Computed values

Task: estimate the DFT-r2SCAN result for the (11-20) Al<sub>4</sub>GaP<sub>4</sub>As surface (space group R3m, No. 160) (7.8 Å film).
Answer: calculated band-gap energy 1.7 eV

Task: estimate the DFT-PBEsol result for the (110) CsCl-type MnV surface (8.0 Å film) (remark: doubtful).
Answer: calculated band-gap energy 0.0 eV

Experiment gives bulk CsBr (CsCl type, Pm-3m) a band gap of 7.3 eV (mostly low-temperature values).
Q: What does DFT-HSE06 give for the (001) rock-salt CsBr surface (3.6 Å film)?
A: The calculated band-gap energy is 5.1 eV.

Task: estimate the DFT-PBEsol result for the (010) GaSc<sub>2</sub>N<sub>3</sub> surface (space group Immm, No. 71) (6.8 Å film).
Answer: calculated band-gap energy 0.9 eV

Q: What does DFT-PBEsol give for CuK<sub>5</sub>Sb<sub>2</sub> (space group R-3m, No. 166)?
A: The calculated band-gap energy is 0.8 eV.

Task: estimate the DFT-PBE result for an isolated sheet of SnVSeS<sub>3</sub>.
Answer: calculated band-gap energy 0.0 eV

In the lab, CaF2 (Fm-3m) shows a band gap of 12.0 eV (approximate value).
Task: estimate the revPBE result for fluorite CaF<sub>2</sub>.
Answer: calculated band-gap energy 7.3 eV

When Al4GaIn5P10 (alloy, F-43m) is measured, the smallest direct gap is 2.38 eV (film, 300 K, contactless electroreflectance).
Task: estimate the HSE06@PBE result for Al<sub>4</sub>GaIn<sub>5</sub>P<sub>10</sub> (space group Pm, No. 6).
Answer: calculated band-gap energy 2.0 eV

Task: estimate the HSE06@PBE result for the (111) cubic SrF<sub>2</sub> surface (13.5 Å film).
Answer: calculated band-gap energy 8.3 eV

Q: What does DFT-PBE give for the (11-20) ordered Sn<sub>0.25</sub>Si<sub>0.75</sub> surface (space group P3m1, No. 156) (10.1 Å film, hydrogen-capped)?
A: The calculated band-gap energy is 1.1 eV.

Task: estimate the DFT-PBE result for Al<sub>4</sub>PtCuTa<sub>2</sub> (space group Cmmm, No. 65).
Answer: calculated band-gap energy 0.0 eV

Task: estimate the HSE06@PBE result for the (100) surface of Ga2AlAs2Sb (space group Imm2) (8.4 Å film).
Answer: calculated band-gap energy 1.3 eV

Experimentally, AlF3 (R-3c) has a band gap of 11.0 eV (approximate value).
Task: estimate the HSE06@PBE result for ReO3-type AlF<sub>3</sub>.
Answer: calculated band-gap energy 10.0 eV

Q: What does HSE06@PBE give for Nb<sub>2</sub>LiNaO<sub>6</sub> (space group R3, No. 146)?
A: The calculated band-gap energy is 6.0 eV.

Task: estimate the WC result for the (11-20) Ga<sub>3</sub>InC<sub>3</sub> surface (space group P-6m2, No. 187) (8.6 Å film).
Answer: calculated band-gap energy 0.0 eV

As measured, PbS (Fm-3m) has a band gap of 0.42 eV (NaCl type, 300 K, direct).
Q: What does optB86b-vdW give for galena (PbS) (space group Fm-3m)?
A: The calculated band-gap energy is 0.3 eV.

Task: estimate the PBE+D4 result for Al2AsSb (space group Pmn21).
Answer: calculated band-gap energy 0.9 eV

Q: What does HSE03 give for TiSiO4 (space group Cmmm)?
A: The calculated band-gap energy is 2.3 eV.

Task: estimate the DFT-PBE result for the (001) TiGe<sub>2</sub>O<sub>6</sub> surface (space group C2, No. 5) (5.9 Å film).
Answer: calculated band-gap energy 2.8 eV

Task: estimate the DFT-HSE06 result for Hf4Zr6AlVN12 (space group C2).
Answer: calculated band-gap energy 0.0 eV

Q: What does HSEsol give for an isolated sheet of PbSn<sub>2</sub>GeSe<sub>4</sub>?
A: The calculated band-gap energy is 1.6 eV.

Experimentally, Ga0.5In0.5As (alloy, F-43m) has a band gap of 0.81 eV.
Q: What does DFT-HSE06 give for CuPt-ordered InGaAs2 (space group R3m)?
A: The calculated band-gap energy is 0.5 eV.

As measured, bulk ZrO2 (phase not stated) has a band gap of 5.8 eV (indirect).
Task: estimate the DFT-PBEsol result for the (100) polar orthorhombic ZrO<sub>2</sub> surface (7.9 Å film) (remark: doubtful: the cells may differ in a second way, such as a distortion that only some of them made, so their differences needn't come from the stated change).
Answer: calculated band-gap energy 3.6 eV

Q: What does rVV10 give for an isolated sheet of CuSnO<sub>2</sub> (space group P4mm, No. 99) (4 layers)?
A: The calculated band-gap energy is 0.0 eV.

Task: estimate the HSE06@PBE result for the (010) BaSe<sub>2</sub> surface (space group C2/c, No. 15) (12.0 Å film).
Answer: calculated band-gap energy 1.6 eV

Q: What does HSEsol give for SnPb<sub>4</sub>Se<sub>3</sub>Te<sub>2</sub> (space group R3m, No. 160)?
A: The calculated band-gap energy is 0.8 eV.

Experiment gives GeS (Pnma) a band gap of 1.6 eV (nanostructure, 60 layers, absorption edge).
Q: What does rev-vdW-DF2 give for an isolated sheet of orthorhombic GeS (space group Pnma, No. 62) (1 layer)?
A: The calculated band-gap energy is 1.6 eV.

Q: What does DFT-PBEsol give for V<sub>2</sub>TiC<sub>3</sub> (space group Immm, No. 71)?
A: The calculated band-gap energy is 0.0 eV.

Task: estimate the HSE06@PBE result for the (100) Zn<sub>2</sub>CdS<sub>2</sub>Se surface (space group I-4m2, No. 119) (9.9 Å film).
Answer: calculated band-gap energy 2.7 eV

Q: What does DFT-PBEsol give for the (110) CuSi<sub>2</sub>N<sub>3</sub> surface (space group Cmc2<sub>1</sub>, No. 36) (4.7 Å film)?
A: The calculated band-gap energy is 2.9 eV.

In the lab, Si0.8C0.2 (alloy, amorphous) shows a band gap of 2.0 eV (film, plasma-deposited from SiH4 and C2H4).
Task: estimate the DFT-PBEsol result for the (010) CSi<sub>4</sub> surface (space group C2/m, No. 12) (3.5 Å film).
Answer: calculated band-gap energy 0.0 eV

Q: What does DFT (LDA) give for the (11-20) BiTlSeTe surface (space group R3m, No. 160) (4.4 Å film)?
A: The calculated band-gap energy is 1.2 eV.